First-principles data

tetragonal Ti4N5 in I4/m by r2SCAN meta-GGA => volume 10.2 Å³ per atom
monoclinic C12H16CdN2O8 in C2/m, at 1.5 GPa by r2SCAN+D3(BJ) => volume 8.8 Å³ per atom [lab value: C12H16CdN2O8 (C2/m) at ambient pressure: volume 9.86 Å³/atom (293 K, diffraction)]